First-principles data

CsNa2As (space group R3m) was studied in HSE06, where its volume per atom equals 37.2 Å3/atom.
Within PET-OMAD-S (machine-learned potential), MnAl12 (space group Im-3) (at 5 GPa) is found to have a volume per atom of 14.9 Å3/atom.
tetragonal Fe3CoPd2Ni6 (space group #99) (+1% (110) biaxial strain) was studied in EAM (force field), where its volume per atom equals 12.0 Å3/atom.
Within SevenNet-0 (machine-learned potential), tetragonal NpNi2Si2 (space group #139) (+0.75% (110) biaxial strain) is found to have a volume per atom of 14.7 Å3/atom.
Within SevenNet-l3i5 (machine-learned potential), tetragonal RuRhCo2Al4 (space group #139) (-1.5% (001) biaxial strain) is found to have a volume per atom of 12.5 Å3/atom.
Within rev-vdW-DF2, trigonal Ta2SnS4Se2 (space group #156) is found to have a volume per atom of 21.5 Å3/atom.
Within PBEsol, orthorhombic Ti2BiSb3 (space group #42) (+0.5% (001) biaxial strain) is found to have a volume per atom of 21.7 Å3/atom.
rhombohedral Sc3In3SnSe8 (space group #166) was studied in r2SCAN, where its volume per atom equals 27.1 Å3/atom.
triclinic ZnCuMo2O8 (space group #2) (external pressure of 8 GPa) was studied in MACE-MPA-0 (machine-learned potential), where its volume per atom equals 11.0 Å3/atom.
Within PBEsol, orthorhombic Pt5Cu (space group #65) is found to have a volume per atom of 14.5 Å3/atom.
Within PBEsol, monoclinic Zr4CoSe8 (space group #12) is found to have a volume per atom of 21.4 Å3/atom.
MoW8 (space group I4/mmm) was studied in MACE-MPA-0 (machine-learned potential), where its volume per atom equals 16.0 Å3/atom.
In the lab, CaLu2O4 (Pnma) shows a volume of 13.29 Å³/atom (diffraction). cubic CaLu2O4 (space group #227) was studied in AM05, where its volume per atom equals 14.9 Å3/atom.
HfCr4Al3 (space group P4/mmm) was studied in PBEsol, where its volume per atom equals 14.3 Å3/atom.
Within PBE+U, tetragonal KAgMnF4 (space group #123) is found to have a volume per atom of 16.4 Å3/atom.
orthorhombic Ti2NbVSi4 (space group #47) (-1.5% (010) biaxial strain) was studied in OFR2, where its volume per atom equals 14.0 Å3/atom.
Within HSE06, BeCdHgS3 (space group Cm) is found to have a volume per atom of 21.3 Å3/atom.
Measurements on VSe (P63/mmc) find a volume of 16.59 Å³/atom (diffraction). VSe (space group Cmcm) was studied in PBEsol, where its volume per atom equals 16.7 Å3/atom.
Within HSE06, orthorhombic ordered CaNbSn0.5Ge0.5 (space group #63) (ε_[010] = +0.5%, uniaxial) is found to have a volume per atom of 23.6 Å3/atom.
orthorhombic MgLa3N (space group #47) was studied in HSE12s, where its volume per atom equals 28.5 Å3/atom.
rhombohedral AuAg (space group #166) was studied in PET-OMat-S (machine-learned potential), where its volume per atom equals 17.8 Å3/atom.
monoclinic TiWNi2Si2 (space group #11) was studied in PET-OMat-S (machine-learned potential), where its volume per atom equals 12.9 Å3/atom.
Within PET-OMat-S (machine-learned potential), rhombohedral Ag3NbS3Se (space group #160) is found to have a volume per atom of 28.5 Å3/atom.
Within PBEsol, cubic Ba6TiO8 (space group #225) is found to have a volume per atom of 19.6 Å3/atom.
Within r2SCAN, tetragonal NpPd2Ge2 (space group #139) is found to have a volume per atom of 18.6 Å3/atom.
triclinic Ti8FeCo3In4 (space group #1) (external pressure of 4 GPa) was studied in PBEsol, where its volume per atom equals 15.8 Å3/atom.
Within SevenNet-l3i5 (machine-learned potential), NiPt2Cu3 (space group Pmmm) is found to have a volume per atom of 13.0 Å3/atom.
As measured, RbZn4As3 (P4/mmm) has a volume of 22.52 Å³/atom (200 K, diffraction). RbZn4As3 (space group P4/mmm) was studied in HSE06, where its volume per atom equals 22.9 Å3/atom.
Within r2SCAN, monoclinic NiAl2 (space group #12) is found to have a volume per atom of 13.2 Å3/atom.
Within MACE-MPA-0 (machine-learned potential), tetragonal Mg2GdAg (space group #139) is found to have a volume per atom of 22.6 Å3/atom.
Within PBEsol, trigonal CsScMnCl6 (space group #149) is found to have a volume per atom of 31.1 Å3/atom.
orthorhombic ordered Cs0.2Na0.8Cl (space group #71) was studied in PET-OMAD-S+D3(BJ) (machine-learned potential), where its volume per atom equals 25.0 Å3/atom.